Calculated properties

monoclinic Sr2ThLi2Se5 (#12) | DFT-PBEsol | hole effective mass mh* harmonically averaged over directions: 0.539 m0 | G_Hill: 23.84 GPa | Hill Young's modulus EH: 60.57 GPa | Poisson's ratio (Hill): 0.270 | polycrystalline longitudinal elastic wave velocity vl: 3.767 km/s
tetragonal Ca4PbTeSe4 (#87) | r2SCAN+rVV10 | hole effective mass mh* harmonically averaged over directions: 0.192 m0
rhombohedral ordered Mg0.5Cd0.5O (#160) | TASK (remark: doubtful) | hole effective mass mh* harmonically averaged over directions: 1.073 m0
monoclinic Cu2CdSiS2Te2 (#5) | DFT-r2SCAN | hole effective mass mh* harmonically averaged over directions: 0.299 m0
In3GaAlP5 (Cm) | r2SCAN-L | hole effective mass mh* harmonically averaged over directions: 0.240 m0
monoclinic Sn2Te5 (#12) | DFT-r2SCAN | hole effective mass mh* harmonically averaged over directions: 0.127 m0
triclinic ordered SbNTe0.5Se0.5 (#2) | HSE06+D3(BJ) (remark: doubtful: the cell isn't fully relaxed) | hole effective mass mh* harmonically averaged over directions: 0.253 m0 | G_Hill: 5.73 GPa | Hill Young's modulus EH: 14.11 GPa | max. Γ phonon freq. (computed cell): 2461 cm^-1 | mixing energy relative to SbNTe and SbNSe in the P21/c structure: 2.476 meV atom⁻¹ | Poisson's ratio (Hill): 0.232
monoclinic LiLa2RuO6 (#12) | TASK (remark: not the ground state) | hole effective mass mh* harmonically averaged over directions: 2.150 m0 | largest atomic spin magnetic moment: 2.089 μ_B [experimental value: LiLa2RuO6 (P21/c): ordered moment = 2.2 μB (for Ru, give or take 0.2, by neutron diffraction)]